Simulation summary

ScIrCo4 (space group F-43m, no. 216); PBEsol; calculated Eg: 0.00 eV
MgCdC2N4 (space group R-3m, no. 166), (1,1) superlattice; LDA; calculated Eg: 2.81 eV
ZrNb2Al2 (space group P4/mbm, no. 127); r2SCAN+SOC; calculated Eg: 0.00 eV
Ga2BNAs2 (space group Cm, no. 8); HSEsol; calculated Eg: 0.00 eV
BeCd2ZnSe4 (space group R3m, no. 160), same cell size and shape as BeCd2ZnS4; HISS+SOC; calculated Eg: 2.47 eV
AgAlSnS4 (space group I-4, no. 82); HSE06; calculated Eg: 2.79 eV
Ag (space group Fm-3m), +2% uniaxial strain along [110], other dimensions held; WC; calculated Eg: 0.00 eV [experiment: unstrained Ag (Fm-3m): band gap = 0 eV (a metal, no gap)]
HfS3 (space group P21/m, no. 11), +1% axial strain in the [100] direction; rMGGAC; calculated Eg: 1.64 eV [experiment: unstrained HfS3 (P21/m): band gap = 1.95 eV]